DFT-PBEsol predicts that Pu4LaCo3 (space group I4/mcm) (remark: doubtful) has a volume of 19 Å³/atom.

SevenNet-l3i5 (machine-learned potential) predicts that MnSn6 (space group Cmcm) has a volume of 25 Å³/atom.

DFT-PBEsol predicts that RuRh4Ni (space group Amm2) has a volume of 13 Å³/atom.

MACE-MPA-0 (machine-learned potential) predicts that Rb2SrSn2Te4 (space group C2/m) has a volume of 40 Å³/atom.

r2SCAN+D3(BJ) predicts that C10H5Cl2NO2 (space group P-1) (at a pressure of 2 GPa) has a volume of 10 Å³/atom. In experiments on C10H5Cl2NO2 (P-1) at ambient pressure, the volume is 11.82 Å³/atom (173 K, diffraction).

DFT-PBEsol gives TiIrSi (space group Pnma) (-0.5% strain applied along the [001] axis) a volume of 14 Å³/atom.

r2SCAN+D3(BJ) gives BNH5F (space group Cmc21) (remark: doubtful: two programs disagree under rev-vdW-DF2) a volume of 8 Å³/atom.

DFT-PBEsol gives In3PAs2 (space group Imm2) (+0.8% biaxial strain in the (001) plane) a volume of 27 Å³/atom.

DFT-HSE06 predicts that Ba2GeSe4 (space group P21/m) has a volume of 32 Å³/atom. Experiment gives it a volume of 30.72 Å³/atom (diffraction).

DFT-HSE06 gives Bi6GeTe3Se2 (space group C2/m) a volume of 30 Å³/atom.

DFT-PBEsol predicts that CoGe2 (space group Cmce) (+2% strain applied along the [100] axis) has a volume of 14 Å³/atom.

CHGNet 0.3.0 (machine-learned potential) gives KLaZrSnO6 (space group I-4) (+1% (110) biaxial strain) a volume of 14 Å³/atom.

rev-vdW-DF2 predicts that SeOCl2 (space group P21/m) (at a pressure of 0.5 GPa) has a volume of 23 Å³/atom.

r2SCAN+D3(BJ) predicts that C12H8AgN5O3 (space group C2) (at a pressure of 4.5 GPa) has a volume of 9 Å³/atom. When C12H8AgN5O3 (C2) at ambient pressure is measured, the volume is 11.46 Å³/atom (293 K, diffraction).

DFT-r2SCAN predicts that spinel Ni2GeO4 (-3% strain applied along the [110] axis) has a volume of 10 Å³/atom.

DFT-PBEsol predicts that Fe2Co3Ga (space group C2/m) has a volume of 11 Å³/atom.

rSCAN gives MgZrZn (space group P4/nmm) a volume of 19 Å³/atom.

DFT-PBEsol gives Ba4AsCl5 (space group Immm) a volume of 35 Å³/atom.

PET-MAD-S 1.6 (machine-learned potential) gives Pb4SSe2Te (space group Fmmm) a volume of 30 Å³/atom.

PET-OMat-S (machine-learned potential) predicts that ZrNi4Sb (space group F-43m) (+2.4% (001) biaxial strain) has a volume of 14 Å³/atom.

DFT-PBEsol gives AgIn8Bi2 (space group C2/m) a volume of 26 Å³/atom.

DFT-HSE06 gives RbNa5As2 (space group Immm) a volume of 32 Å³/atom.

r2SCAN+D3(BJ) predicts that NbS2 (space group P63/mmc) (-3% strain applied along the [11-20] axis) has a volume of 19 Å³/atom.

SCAN+rVV10 gives C18H10Cl2N2O4 (space group P21/c) (at a pressure of 1.5 GPa) a volume of 9 Å³/atom. Measurements on C18H10Cl2N2O4 (P21/c) at ambient pressure find a volume of 10.73 Å³/atom (305 K, diffraction).

PET-OMat-S (machine-learned potential) predicts that ZnGeAs2 (space group P-4m2) has a volume of 24 Å³/atom. Experiment gives ZnGeAs2 (I-42d) a volume of 22.40 Å³/atom (diffraction).

DFT-PBEsol predicts that LaYScAlO6 (space group R3) (+1.6% (0001) biaxial strain) has a volume of 12 Å³/atom.

DFT-r2SCAN gives Co4Pd3 (space group R-3m) a volume of 13 Å³/atom.

DFT-r2SCAN predicts that HfZr2TiN4 (space group C2) has a volume of 11 Å³/atom.

rev-vdW-DF2 predicts that InHO (space group P-1) has a volume of 16 Å³/atom.

r2SCAN-L gives Mg2ZrCu (space group I4/mmm) a volume of 19 Å³/atom.

BEEF-vdW gives Nb3SnS6 (space group P6322) a volume of 22 Å³/atom.

DFT-r2SCAN predicts that Ta2Ag9Ni (space group P4/mmm) (remark: doubtful) has a volume of 17 Å³/atom.